Calculated properties

Sn2Ge3SiN8 in No. 8, biaxially strained by +1% in the (001) plane by PBEsol → volume 10.9 Å3/atom
Al8Te3Se3S2 in No. 6 by PBE+D3 → volume 27.2 Å3/atom
In2PAs in No. 156 by PET-OMAD-S (machine-learned potential) → volume 26.8 Å3/atom
Li3LaBi2 in No. 164, biaxially strained by +2% in the (0001) plane by PBE+D3(BJ) → volume 24.1 Å3/atom; vs experimental value: unstrained Li3LaBi2 (P-3m1): volume 24.06 Å³/atom (200 K, diffraction)
Ti2Ga in No. 194 by MACE-MPA-0 (machine-learned potential) → volume 16.3 Å3/atom; vs experimental value: volume 16.15 Å³/atom (diffraction)
phenacite-type trigermanium tetranitride, uniaxial [1-100] strain of +2.25% by PBE → volume 13.1 Å3/atom
Mg3Cu5 in No. 21, uniaxial [001] strain of -2% by PBEsol → volume 13.8 Å3/atom
ThAu in Cmcm, +3% biaxial strain in the (001) plane by SevenNet-l3i5 (machine-learned potential) → volume 26.9 Å3/atom
spinel-type Fe2AlO4 by PBEsol → volume 10.2 Å3/atom
WHfO4 in No. 119, external pressure of 5 GPa by PBEsol → volume 11.9 Å3/atom
zinc telluride by r2SCAN → volume 28.5 Å3/atom; vs experimental value: volume 28.08 Å³/atom (diffraction)
bcc palladium by LAK → volume 16.5 Å3/atom; vs experimental value: Pd (Fm-3m): volume 14.71 Å³/atom (diffraction)
C15 CaPd2 in No. 227, external pressure of 1.5 GPa by SevenNet-l3i5 (machine-learned potential) → volume 19.1 Å3/atom
Cs2LiInCl6 in P4/mmm, +3.6% uniaxial strain along [110] by PBEsol → volume 28.4 Å3/atom; vs experimental value: unstrained Cs2LiInCl6 (R-3m): volume 28.02 Å³/atom (diffraction)
HfWO5 in No. 31, biaxially strained by -0.5% in the (010) plane by PBEsol → volume 14.0 Å3/atom
ScNbO4 in P-4m2, at 15 GPa by PBEsol → volume 9.8 Å3/atom